DFT results

## α-tin(II) sulfide
rev-vdW-DF2 results
total magnetic moment per atom: 0.0 μB/atom

## LaMoO₄ in #15
r2SCANh results
atomic volume: 14 A^3/atom

## HgMg₃Te₄ in #215
r2SCAN+rVV10 results
remark: without LO-TO splitting
highest optical phonon frequency at Γ: 270 cm-1

## KSe₃Ta in #186
r2SCAN+rVV10, from the Fermi surface results
average plasma frequency ωp: 0.84 eV

## MnIr8 in I4/mmm, (211) surface
DFT (r2SCAN) results
γ_surf: 2.8 J/m^2

## pyrochlore lanthanum dititanate
DD-r2SCANH with spin-orbit coupling results
offset of the lowest direct gap above the band gap computed with DD-r²SCANH: 0.00 eV

## BaSrV4N8 in P-31m
DFT (r2SCAN) results
B0: 95 GPa

## Ag₂GeIn₂S₆ in #9
hybrid DFT (HSE06) results
calculated electronic band gap: 2.1 eV
experimental value: band gap = 1.96 eV (monoclinic)

## HoZnIn5 in P4/mmm
r2SCAN+rVV10 results
atomic volume: 24 A^3/atom

## MgNi2Sn in Fm-3m
r2SCAN+rVV10 results
ρ: 7.66 g/cc
formation energy ΔEcp relative to the most competing phases: 7 meV atom⁻¹
E_coh per atom: 4.02 eV per atom
density of states at the Fermi energy: 0.47 per eV per atom

## BeCu₂GeSe₄ in #121
DFT (r2SCAN) results
modulus of elasticity in shear: 35 GPa
Young's modulus E: 90 GPa

## scandium pyrogermanate in #227, (111)-oriented surface
r2SCAN+rVV10 results
γ_surf: 1.8 J/m^2

## O₄TaV in #109
Boltzmann equation in the hybrid HSE06 results
HSE06 average phonon linewidth-to-frequency ratio at room temperature: 1.6 %

## Hf₂Te₃ in #194
G₀W₀@r2SCAN results
G0W0 band narrowing at the Fermi level (r2SCAN starting point): -4 %
occupied bandwidth from G₀W₀ on top of r²SCAN: 7.12 eV
G_0W_0(r²SCAN) QP spectral weight Z at the Fermi energy: 0.677

## LaCo6Si4 in P-6m2
DFT (r2SCAN) results
ρ: 7.23 g/cc
formation energy ΔEcp relative to the most competing phases: 44 meV atom⁻¹
E_coh per atom: 5.07 eV per atom
density of states at the Fermi energy: 0.39 per eV per atom

## Ca₄NiO₆ in #167
hybrid DFT (HSE06) results
calculated direct gap Eg^dir: 3.04 eV

## Cu₄HfTe₄ in #121
DFT (r2SCAN) results
total magnetic moment per atom: 0.0 μB/atom

## Ta₅V in #65, (131)-oriented surface
DFT (PBEsol) results
γ_surf: 2.6 J/m^2

## α-boron trioxide
hybrid DFT (HSE06) results
a-axis lattice thermal conductivity at room temperature (BTE, HSE06): 8.69 W/(m K)
HSE06-BTE κl ∥ b at room temperature: 8.69 W/(m K)
c-axis lattice thermal conductivity at room temperature from the Boltzmann transport equation with HSE06: 3.57 W/(m K)
phonon MFP at 50% of cumulative κL at room temperature from the HSE06 Boltzmann transport equation: 8.5 nm
average lattice thermal conductivity without isotope scattering at room temperature from the Boltzmann transport equation using HSE06: 7.21 W/(m K)
4ph share of the total scattering rate of heat-carrying phonons at room temperature (HSE06 phonon BTE): 15.0 %
experimental value: B2O3 (amorphous): thermal conductivity = 0.58 W/(m K) (300 K)

## O₈SrTe₃ in #15
r2SCAN, at 300 K with vibrations results
equilibrium volume at room temperature (r2SCAN + phonons): 14.69 A^3/atom
experimental value: O8SrTe3 (P42/m): volume = 13.15 Å³/atom (295 K, diffraction)

## InSbSi in #44
r2SCAN+rVV10 results
remark: without scattering by electrons
a-axis lattice thermal conductivity at room temperature (r2SCAN, phonon BTE): 14.51 W/(m K)
κph(300 K) parallel to b from the Peierls–Boltzmann equation at the r²SCAN level: 8.28 W/(m K)
lattice thermal conductivity along [001] at room temperature obtained by solving the BTE with r2SCAN force constants: 9.91 W/(m K)
κL (avg., isotopically pure, 300 K, r2SCAN-BTE): 10.99 W/(m K)
highest principal lattice thermal conductivity (LTC) at room temperature from an r2SCAN phonon BTE calculation: 14.51 W/(m K)

## Ca₄O₅Zn in #87
DFT (r2SCAN) results
modulus of elasticity in shear: 73 GPa
Young's modulus E: 183 GPa

## N₈Sc₃Zr₅ in #166
DFT (r2SCAN) results
relative spread of the superconducting gap over the Fermi surface (r2SCAN, with any SOC correction): 42 %
defect-free London length λL calculated with r2SCAN, including the spin-orbit correction if any: 38 nm
coherence length ξ of the defect-free superconductor from r2SCAN, with any correction for spin-orbit interaction: 116 nm
electron–phonon coupling constant times mean square phonon energy (r2SCAN, including any spin–orbit correction): 1147 meV²
r2SCAN logarithmically averaged phonon energy ħω_log, with the spin-orbit coupling correction if any: 35.8 meV
superconducting thermodynamic critical field Bc at T = 0 K: 58 mT

## hexagonal dysprosium(III) hydroxide in #176
r2SCANh results
remark: without LO-TO splitting
highest optical phonon frequency at Γ: 3852 cm-1
experimental value: highest zone-centre phonon = 3600 cm⁻¹ (powder, Raman)